{"compound": "HfTi3N (hafnium titanium nitride)", "space_group": "Amm2, orthorhombic", "method": "HSE06", "density of states N(E) averaged over approximately EF ± 0.4 eV [states/eV per atom]": 0.435}
{"compound": "Hf-Zr-Ga compound HfZrGa2", "space_group": "I4_1md, tetragonal", "method": "r2SCAN", "bulk modulus B0 [GPa]": 128}
{"compound": "Cs2CrF6", "space_group": "Fm-3m", "system": "(110) surface, 12.6 Å film", "method": "r2SCAN", "maximum atom-resolved spin moment [μ_B]": 1.711}
{"compound": "hexagonal Gd2O2S", "system": "(11-20) facet, 5.7 Å slab", "experiment": "bulk Gd2O2S (P-3m1): optical gap = 4.6 eV (roughly, at an unstated temperature)", "method": "PBEsol", "theoretical bandgap [eV]": 1.5}
{"compound": "MgSnAt4", "space_group": "C2/m, monoclinic", "system": "nanosheet, 1 layer thick", "method": "HISS+SOC", "theoretical bandgap [eV]": 1.9}
{"compound": "CuTiGe (copper titanium germanide)", "space_group": "Pnma, orthorhombic", "method": "PBEsol", "E_form [eV/atom]": -0.5}
{"compound": "Cd5SeS2Te2", "space_group": "Cm, monoclinic", "method": "WC", "remark": "doubtful: the gap is so narrow that the bands may be crossed or inverted", "theoretical bandgap [eV]": 0.1}
{"compound": "ScCo", "space_group": "Pm-3m", "system": "Al substituting for Co, 1 in 16", "method": "PBEsol+DMFT", "maximum long-time d-shell magnetic moment in the paramagnetic phase [μ_B]": 0.268, "largest instantaneous d-electron local moment [μ_B]": 1.437}
{"compound": "Ir-Co compound Ir5Co4", "space_group": "I4/mmm, tetragonal", "system": "(110) facet, 11.0 Å slab", "method": "PET-OMat-S (machine-learned potential)", "remark": "not the ground state", "E_surf [J/m^2]": 2.7}
{"compound": "TiCo6Si6", "space_group": "P6/mmm", "system": "(10-11) surface, 10.9 Å film", "method": "r2SCAN", "remark": "doubtful", "density of states N(E) averaged over approximately EF ± 0.2 eV [states/eV per atom]": 0.449, "spin polarization P close to the Fermi level [%]": -8.88, "maximum atom-resolved spin moment [μ_B]": 1.582}
{"compound": "Y2Co3Ge (yttrium cobalt germanide)", "space_group": "R-3m, rhombohedral", "method": "r2SCAN", "lattice parameter a [Å]": 5.241, "c lattice constant [Å]": 11.71}
{"compound": "CdIn4As4Se", "space_group": "R3m", "system": "(11-20) surface, 6.5 Å film", "method": "HSE06", "conduction band minimum below the vacuum level [eV]": 4.2}